Task: estimate the HSE06+D3(BJ) result for C3H5N5 (P21/c) (at 4 GPa).
Answer: cell volume per atom 7.5 Å3/atom
Experiment gives C3H5N5 (P21/c) at ambient pressure a volume of 9.31 Å³/atom (295 K, diffraction).

Task: estimate the PBEsol result for Al3Cu2Y (No. 191).
Answer: cell volume per atom 16.2 Å3/atom

Q: What does r2SCAN give for V4W (No. 87) (under biaxial strain of +2% in the (001) plane)?
A: The cell volume per atom is 14.1 Å3/atom.

Task: estimate the PET-MAD-S 1.6 (machine-learned potential) result for ordered Ga0.625Al0.375As (No. 160) (uniaxial strain ε = -0.5% along [11-20]).
Answer: cell volume per atom 22.8 Å3/atom

Task: estimate the PBEsol result for Ga2GeNa2Sn (No. 187).
Answer: cell volume per atom 20.7 Å3/atom

Task: estimate the SevenNet-0 (machine-learned potential) result for S2Se2SnZr (No. 81) (under biaxial strain of +1.6% in the (110) plane).
Answer: cell volume per atom 33.5 Å3/atom

Task: estimate the HSE06 result for Al5Ga3P4As4 (Cm).
Answer: cell volume per atom 22.2 Å3/atom

Task: estimate the PBEsol result for Ni2PdPt (No. 166) (non-spin-polarized).
Answer: cell volume per atom 12.8 Å3/atom

Task: estimate the PET-OMat-S (machine-learned potential) result for AlCu2InSe4 (No. 5).
Answer: cell volume per atom 23.7 Å3/atom

Q: What does EAM (force field) give for AlCuTi2 (No. 47) (remark: doubtful: it relaxed to a cell whose proportions differ from the given one's by over 8%)?
A: The cell volume per atom is 16.1 Å3/atom.

Task: estimate the PBEsol result for As3K3MgO12Zn2 (No. 5).
Answer: cell volume per atom 17.3 Å3/atom

Q: What does r²SCAN+D3(BJ) give for PtS4Zr (No. 12)?
A: The cell volume per atom is 21.2 Å3/atom.

Q: What does WC give for CdO (Fm-3m) (+2% biaxial strain in the (110) plane)?
A: The cell volume per atom is 13.1 Å3/atom.
When unstrained CdO (Fm-3m) is measured, the volume is 12.94 Å³/atom (diffraction).

Q: What does PBEsol give for OsTa4 (No. 87)?
A: The cell volume per atom is 16.8 Å3/atom.

Q: What does PBEsol give for CdCeNi (No. 189)?
A: The cell volume per atom is 19.7 Å3/atom.

Task: estimate the r²SCAN+rVV10 result for PbH3BrClF (Pnma) (at 4 GPa).
Answer: cell volume per atom 15.5 Å3/atom

Q: What does B1WC give for K2Se5 (potassium pentaselenide) (No. 12)?
A: The cell volume per atom is 27.9 Å3/atom.

Q: What does HSE06 give for Al3Co2Mn (No. 123) (remark: doubtful: the cell isn't fully relaxed)?
A: The cell volume per atom is 12.4 Å3/atom.

Task: estimate the PBEsol result for Al2GeSnSr3 (No. 44).
Answer: cell volume per atom 29.2 Å3/atom

Task: estimate the PBEsol result for Se4SrY2 (No. 10).
Answer: cell volume per atom 29.2 Å3/atom

Q: What does r2SCAN give for Li2LuMnSe4 (No. 10)?
A: The cell volume per atom is 20.6 Å3/atom.

Task: estimate the r2SCAN result for In2Lu6O (No. 225) (under biaxial strain of -1% in the (001) plane).
Answer: cell volume per atom 22.9 Å3/atom

Q: What does r2SCAN give for CoPdZn6 (No. 123)?
A: The cell volume per atom is 13.2 Å3/atom.

Q: What does MACE-MPA-0 (machine-learned potential) give for FeIrNi6 (No. 164)?
A: The cell volume per atom is 11.6 Å3/atom.

Task: estimate the HSE06 result for HfPd (No. 129) (under biaxial strain of +1.5% in the (110) plane).
Answer: cell volume per atom 18.7 Å3/atom

Task: estimate the PBEsol result for Ag2Al3Y2 (No. 12).
Answer: cell volume per atom 20.0 Å3/atom

Q: What does r2SCAN give for HfO8Si3 (No. 10)?
A: The cell volume per atom is 8.9 Å3/atom.

Task: estimate the HSE06 result for Ag2AlF6Na (No. 225) (pressurized to 6 GPa).
Answer: cell volume per atom 11.8 Å3/atom

Task: estimate the PBEsol result for Np2Te5 (P42/nmc) (+1% uniaxial strain along [110]).
Answer: cell volume per atom 27.7 Å3/atom

Task: estimate the PBEsol result for Ni5Pt4 (No. 139) (under biaxial strain of +1.6% in the (001) plane).
Answer: cell volume per atom 12.7 Å3/atom

Task: estimate the PBEsol result for Ba2O12Pd2SeTe (No. 5).
Answer: cell volume per atom 14.6 Å3/atom

Q: What does PBEsol give for Ag2CdSe2SiTe2 (No. 6)?
A: The cell volume per atom is 27.6 Å3/atom.